Au2 Cl6 Tc1 [P-1] by r2SCAN+rVV10 -> computed bandgap energy 0.85 eV
Ba1 Cs2 I4 [I-42d] by r2SCAN meta-GGA -> calculated density 4.44 g/cm³, formation energy with respect to competing phases 16 meV/atom, cohesive energy Ec 3.11 eV per atom; vs experiment: Ba1 Cs2 I4 (phase not stated): density = 4.5 g/cm³ (Eu-doped)
CsTiCl4 [Cmcm] by r2SCAN+U+rVV10 -> calculated density 2.90 g/cm³, formation energy with respect to competing phases 83 meV/atom
strontium metaphosphate [Cc] by DD-r2SCANH with spin-orbit coupling -> computed bandgap energy 9.76 eV; vs experiment: SrP2O6 (amorphous): optical gap = 6.8 eV (VUV transmission edge)
Ca1 Cl6 Mn1 Na2 [R-3] by r2SCAN+U (remark: the magnetic order is undecided) -> net spin moment 0.50 Bohr magnetons per atom
C6 Cd2 Fe1 N6 [P-31m] by r2SCAN meta-GGA -> mean atomic volume 14.5 A^3/atom
olivine-type beryllium aluminum oxide by HSE06 hybrid DFT -> computed bandgap energy 8.38 eV; vs experiment: band gap = 9.0 eV (chrysoberyl, single crystal)
layered perovskite Sr2VO4 by r2SCAN+U -> computed bandgap energy 0.84 eV; vs experiment: Sr2VO4 (I4/mmm): band gap = 0.2 eV (film, optical conductivity)
AlMoO3 [R32] by r2SCAN+U -> maximum local magnetic moment 1.71 μB, μ_0M_s 0.68 T
Bi1 Ga1 O3 [R3c] by r2SCAN meta-GGA -> computed bandgap energy 3.60 eV
Fe1 O6 Re1 V1 [P-42_1m] by r2SCAN+rVV10 -> net spin moment 0.00 Bohr magnetons per atom
Co1 Ir5 Mg1 U1 [P4/mmm] by DFT (PBE) -> net spin moment 0.21 Bohr magnetons per atom
K1 O8 S2 Sc1 [R-3m] by PBE0 -> ΔEf -2.12 eV per atom
Au3 Bi1 In2 [P6_3mc] by r2SCAN meta-GGA -> computed bandgap energy 0.00 eV
SrIrSn [P-62m] by r2SCAN meta-GGA -> ΔEf -0.48 eV per atom
ThCoIrSi2 [P4/nmm] by r2SCAN meta-GGA -> net spin moment 0.00 Bohr magnetons per atom
rhombohedral Y2Fe17 by r2SCAN meta-GGA -> ΔEf 0.00 eV per atom
MnCuP [P4/nmm] by r2SCAN+rVV10 -> maximum local magnetic moment 3.60 μB, μ_0M_s 0.00 T, energy by which FM order is favored over the best competing order -373 meV per magnetic atom
Ge1 O6 Pd1 Te1 [P-31c] by r2SCAN meta-GGA -> net spin moment 0.00 Bohr magnetons per atom
O2 Rb1 V1 [I-42d] by r2SCAN+rVV10 -> net spin moment 0.50 Bohr magnetons per atom
Ag1 Sc1 Sn1 [P-62m], (11-21) surface plane by r2SCAN meta-GGA -> surface energy σ 1.09 J m⁻²
double perovskite barium manganese tungstate by r2SCANh -> ΔEf -2.81 eV per atom
Cu2 Hg1 Te5 Y2 [R3m] by r2SCAN meta-GGA -> calculated density 6.41 g/cm³, formation energy with respect to competing phases 36 meV/atom, cohesive energy Ec 3.65 eV per atom
Cu1 Ga2 Mn1 O5 [C2/m] by r2SCAN+U -> ΔEf -1.79 eV per atom